According to r2SCAN meta-GGA, Br4 Pd1 (I41md, #109) has a volume of 27.2 Å³/atom. At the rMS-RPBEl level, Cd1 Ge1 K2 Te4 (I-4, #82) shows a volume of 41.0 Å³/atom. According to r2SCAN meta-GGA, Ba1 Nb1 O6 Sr1 Zr1 (F-43m, #216) has a volume of 14.0 Å³/atom. According to mBEEF, Ag1 Ga1 Sc1 (P-6m2, #187) (-0.75% axial strain in the [1-100] direction) has a volume of 18.6 Å³/atom. At the PET-OMat-S (machine-learned potential) level, As4 Ba1 Co2 Rh2 Sr1 (C222, #21) shows a volume of 20.3 Å³/atom. At the r²SCAN+SOC level, Ta2 Ti2 W3 (R-3m, #166) shows a volume of 16.5 Å³/atom. At the N12 level, Cu1 Sn1 Sr1 Zn2 (Imm2, #44) shows a volume of 20.6 Å³/atom. At the PET-MAD-S 1.6 (machine-learned potential) level, Cd4HgSeTe4 (I-4) (-2.4% uniaxial strain along [110]) shows a volume of 33.7 Å³/atom. According to DFT (PBEsol), SnHfSi2O8 (Cmm2) has a volume of 10.0 Å³/atom. At the SevenNet-l3i5 (machine-learned potential) level, Cr1 Ir3 Mn3 V1 (P-6m2, #187) (-2% axial strain in the [11-20] direction) shows a volume of 12.9 Å³/atom. According to mBEEF, Pd4 S1 (P-421c, #114) has a volume of 14.7 Å³/atom. According to DFT-LDA, 3R-MoSSe (R3m) has a volume of 18.0 Å³/atom. At the DFT (PBEsol) level, C3 Hf1 Nb1 Ta1 (Imm2, #44) (-1.5% axial strain in the [100] direction) shows a volume of 11.2 Å³/atom. At the TM level, Mg6In2O (P4/mmm) shows a volume of 18.7 Å³/atom. At the MACE-MPA-0 (machine-learned potential) level, Fe4 Mg1 Zr1 (F-43m, #216) shows a volume of 14.1 Å³/atom. At the HSE06 hybrid DFT level, orthorhombic Ti3Sn shows a volume of 17.6 Å³/atom. According to r2SCAN meta-GGA, Mg2 S1 Te4 Zn3 (R3m, #160) has a volume of 28.3 Å³/atom. According to MS-PBEl, N1 P1 Sc2 (P4/mmm, #123) (at p = 3 GPa) has a volume of 15.2 Å³/atom. At the AM05 level, Cs2 S1 Sb2 Se1 Te2 (P1, #1) shows a volume of 44.4 Å³/atom. At the DFT (PBEsol) level, As1 In2 Li1 S2 (I-4m2, #119) shows a volume of 24.2 Å³/atom. According to optPBE-vdW, Ge3Bi2Se2Te4 (R3m) has a volume of 30.6 Å³/atom. At the r2SCAN meta-GGA level, bronze-phase TiO2 (+0.5% axial strain in the [010] direction) shows a volume of 11.9 Å³/atom. Measurements on unstrained TiO2 (P42/mnm) find a volume of 10.41 Å³/atom (diffraction). According to SCAN+rVV10, Mo1 O2 Y2 (I4/mmm, #139) (remark: not the ground state) has a volume of 18.6 Å³/atom. At the DFT (PBEsol) level, geikielite (MgTiO3) (R-3, #148) ((11-20) biaxial strain, ε = +2%) shows a volume of 10.5 Å³/atom. As measured, unstrained MgTiO3 (R-3) has a volume of 10.25 Å³/atom (diffraction).